First-principles data

With GGA-PBEsol, we obtain for an ultrathin sheet of MoWS$_{2}$Se$_{2}$ a calculated smallest direct gap of 1.754 eV.
Calculations on trigonal TiHfSi$_{2}$C$_{4}$ [P3m1, No. 156] with GW (G₀W₀@PBE) yield a calculated smallest direct gap of 1.548 eV.
With GGA-PBEsol, we obtain for monoclinic ScLaSi$_{2}$O$_{7}$ [C2, No. 5] ((001)-plane biaxial strain: -3%) a calculated smallest direct gap of 4.886 eV.
Calculations on Ga3AlAs3P [Amm2] with HSE06@PBE yield a calculated smallest direct gap of 1.716 eV.
With GGA-PBE, we obtain for 2H-InCuO$_{2}$ [P6$_{3}$/mmc, No. 194] ((11$\bar{2}$0) in-plane biaxial strain of +1.6%, no out-of-plane cell relaxation) (remark: doubtful: the gap is so narrow that the bands may be crossed or inverted) a calculated smallest direct gap of 0.420 eV.
Calculations on Hf3SSe5 [P3m1] (at 2 GPa) with GW (G₀W₀@PBE) yield a calculated smallest direct gap of 1.857 eV.
With LAK, we obtain for Li4ZrTiSi2O10 [P4mm] (-2.4% biaxial strain in the (001) plane) a calculated smallest direct gap of 4.206 eV.
With LDA, we obtain for GeSi2N4 [Pm] (-2.4% biaxial strain in the (100) plane) a calculated smallest direct gap of 3.956 eV.
With HSE06@PBE, we obtain for monoclinic Mo$_{2}$W$_{2}$STe$_{7}$ [Pm, No. 6] (+2% uniaxial strain parallel to [100]) a calculated smallest direct gap of 1.206 eV.
Calculations on trigonal Al$_{2}$PAs [P3m1, No. 156] ((0001)-plane biaxial strain: +1.2%) with GW (G₀W₀@LDA) yield a calculated smallest direct gap of 2.140 eV.
With GW (G₀W₀@PBE), we obtain for rhombohedral MgGeSSe [R3m, No. 160] a calculated smallest direct gap of 1.622 eV.
Calculations on Mo3WS8 [Pmm2] with HSE06@PBE yield a calculated smallest direct gap of 1.909 eV.
Calculations on rhombohedral NbKO$_{3}$ [R3m, No. 160] with WC yield a calculated smallest direct gap of 3.186 eV.
With LDA, we obtain for orthorhombic TiZrBa$_{2}$O$_{6}$ [Amm2, No. 38] a calculated smallest direct gap of 2.947 eV.
Calculations on NaNbO3 [Amm2] with GGA-PBE yield a calculated smallest direct gap of 3.182 eV. Experiment gives NaNbO3 (Pbcm) a smallest direct gap of 4.45 eV (295 K, spectroscopic ellipsometry).
Calculations on Ga2B2N3As [Pmm2] (at 2 GPa) with rVV10 yield a calculated smallest direct gap of 0.798 eV.
Calculations on rhombohedral Sb$_{2}$SeTe$_{2}$ [R3m, No. 160] with revPBE yield a calculated smallest direct gap of 0.214 eV. Experiment gives Sb2SeTe2 (alloy, R-3m) a band gap of 0.24 eV (300 K, infrared transmission).
Calculations on orthorhombic HfZrO$_{4}$ [Cmmm, No. 65] (with the lattice vectors of ZrGeO$_{4}$) with HSE06@PBE yield a calculated smallest direct gap of 5.996 eV.
Calculations on rhombohedral ZnPbS$_{2}$ [R$\bar{3}$m, No. 166] with HSE yield a calculated smallest direct gap of 1.589 eV.
Calculations on trigonal Zn$_{5}$CdO$_{6}$ [P3m1, No. 156] (pressure: 16 GPa) with GGA-PBE yield a calculated smallest direct gap of 0.185 eV.
With WC, we obtain for NaAgCl2 [R3m] a calculated smallest direct gap of 2.239 eV.
Calculations on trigonal MoWS$_{2}$Te$_{2}$ [P3m1, No. 156] with r²SCAN yield a calculated smallest direct gap of 1.357 eV.
With WC, we obtain for trigonal Cd$_{2}$SSe [P3m1, No. 156] a calculated smallest direct gap of 0.584 eV.
Calculations on cubic perovskite SnPbO$_{3}$ (with the lattice vectors of CaSnO$_{3}$) with GGA-PBEsol yield a calculated smallest direct gap of 2.899 eV. In the lab, unstrained SnPbO3 (Fd-3m) shows a band gap of 2.8 eV (powder, UV-vis diffuse reflectance).
With GW (G₀W₀@PBE), we obtain for monoclinic Al$_{4}$PAs$_{3}$ [Cm, No. 8] a calculated smallest direct gap of 2.559 eV.
With HSE, we obtain for trigonal Al$_{4}$Se$_{3}$S [P3m1, No. 156] a calculated smallest direct gap of 3.159 eV.
Calculations on Al2AsSb [R3m] (+2% biaxial strain in the (11-20) plane) with HSE06@PBE yield a calculated smallest direct gap of 0.693 eV.
With GW (G₀W₀@PBE), we obtain for orthorhombic Al$_{2}$SeS [Pmn2$_{1}$, No. 31] a calculated smallest direct gap of 2.672 eV.
With HSE06@PBE, we obtain for orthorhombic Hf$_{2}$SrCaO$_{6}$ [Amm2, No. 38] a calculated smallest direct gap of 5.726 eV.
With GW (G₀W₀@PBEsol), we obtain for B4 MgSe a calculated smallest direct gap of 4.074 eV. Measurements on MgSe (zinc blende, F-43m) find a band gap of 4.05 eV (300 K).
Calculations on tetragonal CsGeFI$_{2}$ [P4/mmm, No. 123] with rev-vdW-DF2 yield a calculated smallest direct gap of 0.712 eV.
Calculations on Cl₂HNaZn [Pmmm, no. 47] (at 10 gigapascals) with HSE06@PBE yield a calculated smallest direct gap of 4.878 eV.